| Compound | Space group | System | Method | Remark | Result | measured |
|---|---|---|---|---|---|---|
| In$_4$AlPSb$_4$ | R3m, No. 160 | point defect $\mathrm{V_{Sb}}$ (q = 0) (site 3 of 4), 30 atoms/cell | hybrid DFT (HSE06) | - | density of states within about 0.4 eV of the Fermi energy 0.099 states/eV per atom | - |
| Ba2GaSnAs | P21/m | (010) surface, 4.6 Å film | WC | - | EA 2.1 eV | - |
| Ta3V3RhNi | R3 | - | DFT (PBEsol) | - | density of states within about 0.4 eV of the Fermi energy 1.002 states/eV per atom; arithmetic mean of the Voigt and Reuss shear moduli 102.0 GPa; E$_{VRH}$ 265.8 GPa; largest normal-mode wavenumber at the simulation cell's Brillouin-zone center 343.3 cm-1; mixing enthalpy with respect to Pm$\bar{3}$ V$_6$RhNi and Pm$\bar{3}$ Ta$_6$RhNi 20.55 meV/atom; Poisson's ratio (Hill) 0.303 | - |
| Sc2ZrN2 | R-3m | - | DFT (r2SCAN) | - | length of lattice vector a 3.236 angstrom; lattice parameter c 23.93 angstrom; mass per unit volume 4.802 g cm⁻³; average nearest-neighbor distance 2.224 angstrom; shortest interatomic distance d$_{min}$ 2.204 angstrom | - |
| Ba$_2$Au$_5$Sb$_2$As | P$\bar{4}$m2, No. 115 | - | PET-OMat-S (machine-learned potential) | doubtful: the cell and its end members may not have kept one structure | mixing enthalpy with respect to P$\bar{4}$m2 Ba$_2$Au$_5$As$_3$ and P$\bar{4}$m2 Ba$_2$Au$_5$Sb$_3$ -33.15 meV/atom | - |
| Au$_3$Cu | Pm$\bar{3}$m, No. 221 | point defect $\mathrm{Cd_{Au}}$, 1 of 24 replaced | DFT (PBEsol) | - | density of states within about 0.4 eV of the Fermi energy 0.304 states/eV per atom | - |
| MgZn$_2$WO$_6$ | R3, No. 146 | point defect $\mathrm{Cu_{Zn}}$ (3-fold site), 1 of 8 replaced | AM05 | - | total spin magnetic moment of the cell 1 Bohr magnetons; maximum site-projected spin moment 0.562 Bohr magnetons | - |
| La$_2$Co$_3$RuGe$_4$ | C222, No. 21 | point defect $\mathrm{Rh_{Co}}$ (site 2 of 3), 1 of 9 replaced | DFT (PBEsol) | - | energy of substitution -0.7 eV | - |
| GdLa2O3 | - | (10-10) film, about 9 Å thick (on the ordered crystal's own axes) | hybrid DFT (HSE06) | - | theoretical bandgap energy 0.0 eV | - |
| V$_2$CS | P6$_3$/mmc, No. 194 | point defect $\mathrm{Mg_{V}}$, 1 of 16 replaced | hybrid DFT (HSE06) | - | density of states within about 0.4 eV of the Fermi energy 0.252 states/eV per atom | - |
| Ta$_2$CrS$_5$Se | Cm, No. 8 | point defect $\mathrm{P_{Se}}$, 1 of 4 replaced | HISS | - | total spin magnetic moment of the cell 9 Bohr magnetons; maximum site-projected spin moment 2.931 Bohr magnetons | - |
| UPdSn | P63/mmc | neutral Sn vacancy, 36-atom cell | DFT (r2SCAN) | - | density of states within about 0.4 eV of the Fermi energy 0.840 states/eV per atom; DOS spin polarization near E$_F$ 51.20 %; total spin magnetic moment of the cell 35.52 Bohr magnetons; maximum site-projected spin moment 2.524 Bohr magnetons | - |
| Y$_2$Sc$_3$AlN$_6$ | C2, No. 5 | point defect $\mathrm{Cd_{Sc}}$ (site 2 of 3), 1 of 9 replaced | DFT (PBEsol) | - | energy of substitution 5.6 eV | - |
| K$_4$CdBi$_2$ (11$\bar{2}$0) | R$\bar{3}$m, No. 166 | 9.1 Å thick | hybrid DFT (HSE06) | - | average nearest-neighbor distance 3.187 angstrom; slab thickness d between the centres of the outermost atoms 6.316 angstrom; shortest interatomic distance d$_{min}$ 2.735 angstrom | - |
| CdTe | Pnma | (001) surface, 7.7 Å film | MGGAC | doubtful: the cells may differ in a second way, such as a distortion that only some of them made, so their differences needn't come from the stated change | EA 3.7 eV | CdTe (F-43m): electron affinity 4.28 eV |
| Ge$_7$SbSi$_{16}$ | C2/m, No. 12 | closely spaced impurity pair | DFT (r2SCAN) | - | d$_{min}$(Sb–Sb) 2.764 angstrom | - |